## Ba2SnTe3 (C2/c), (001) surface, 9.0 Å film
HSE06 hybrid DFT results
calculated band gap: 2.30 eV

## Sn5GeSe6 (C2/m)
BEEF-vdW results
calculated band gap: 0.00 eV

## cubic Ca3Cu4Ga4 (I-43m), (001) surface plane, 11.1 Å thin film
DFT (PBEsol) results
calculated band gap: 0.00 eV

## triclinic Au2GeBi2 (P-1), (110) surface plane, 7.7 Å thin film
HSE06 hybrid DFT results
calculated band gap: 0.00 eV

## MgPt2In (I4/mmm), (100) surface, 4.2 Å film
HISS results
calculated band gap: 0.00 eV

## CoCl3 (P-31m), sheet, 4 layers
HISS results
calculated band gap: 4.00 eV

## orthorhombic LaY4Bi4Sb (Immm)
DFT (PBEsol) results
calculated band gap: 0.00 eV

## monoclinic Ba2Cu2O3 (C2/m), (100) surface plane, 6.5 Å thin film
HSE06 hybrid DFT results
calculated band gap: 3.06 eV

## A15 V3Sn
HISS results
calculated band gap: 0.00 eV
expt.: band gap 0 eV (A15, a metal, no gap)

## trigonal HfSn2S6 (P-31m), ultrathin sheet, 1L
HISS results
calculated band gap: 2.37 eV

## Sr2AsI (R-3m), (11-20) surface, 4.6 Å film
HISS results
calculated band gap: 1.96 eV

## Au3Sn4 (C2/m)
DFT (PBEsol) results
calculated band gap: 0.00 eV

## hexagonal CaPd2Sn (P63/mmc)
HSE06 hybrid DFT results
calculated band gap: 0.00 eV

## tetragonal HfTaC2 (P4/nmm), (100) surface plane, 4.8 Å thin film
HSE06 hybrid DFT results
calculated band gap: 0.00 eV

## Ti2NbSn (Cmcm)
DFT (PBEsol) results
calculated band gap: 0.00 eV

## tetragonal nickel monoselenide (P42/mnm), (100) surface plane, 9.6 Å thin film
HSE06 hybrid DFT results
calculated band gap: 0.00 eV

## rhombohedral Cd4ZnO5 (R3m)
HISS results
calculated band gap: 1.83 eV
expt.: Cd0.8Zn0.2O (alloy, Fm-3m): optical gap 2.52 eV (film, Optical gap)

## tetragonal IrNi3 (P4/mmm), (110) surface plane, 9.2 Å thin film
HISS results
calculated band gap: 0.00 eV

## SrLa4Pt4, (100) film, about 10 Å thick (on the ordered crystal's own axes)
v2-sregTM results
calculated band gap: 0.00 eV

## RuCo2Ag (P3m1), (11-20) surface, 5.3 Å film
PBEsol+DMFT results
calculated band gap: 0.00 eV

## tetragonal MnFeS2 (P-4m2), ultrathin sheet, 4-layer
HSE06+D3(BJ) results
calculated band gap: 0.00 eV

## orthorhombic RhCoCuAl3 (Amm2), (010) surface plane, 6.2 Å thin film
HSE06 hybrid DFT results
calculated band gap: 0.00 eV

## trigonal BeCdSSe (P3m1), (11-20) surface plane, 5.7 Å thin film
HISS results
calculated band gap: 3.44 eV

## MoPt2Si2Ge, (010) film, about 9 Å thick (on the ordered crystal's own axes), with Sn for the outermost Si
HSE06 hybrid DFT results
calculated band gap: 0.00 eV

## monoclinic Ba2SbSnP (P21/m), (100) surface plane, 14.7 Å thin film
HSE06 hybrid DFT results
calculated band gap: 0.61 eV

## Ti4Nb3Pt2, film, in (10-10) orientation,, slab thickness of about 8 Å, surface indexed in the ordered cell
HSE12s results
calculated band gap: 0.00 eV

## ZrRuIrAl (F-43m), (110) surface, 4.4 Å film
SG4 results
calculated band gap: 0.00 eV

## YPtPdIn (F-43m)
r2SCAN meta-GGA results
calculated band gap: 0.00 eV

## Ag8Zn2Ga, film, in (001) orientation,, about 12 Å thick, orientation given in the ordered crystal's axes, with lithium in place of the outermost silver
DFT (PBEsol) results
calculated band gap: 0.00 eV

## rhombohedral CeLuGa2O6 (R32)
PBEsol+SOC results
calculated band gap: 0.00 eV

## V3Cu (Cmmm), (010) surface, 3.9 Å film
HSE06 hybrid DFT results
calculated band gap: 0.00 eV

## tetragonal BaMgGa (P4/nmm)
DFT-LDA results
calculated band gap: 0.00 eV